r2SCAN+rVV10 run on alpha-lithia finished: formation energy from the elements = -2.00 eV per atom; vs experimental value: formation enthalpy = -598 kJ/mol (298 K, Kubaschewski thermochemical tables)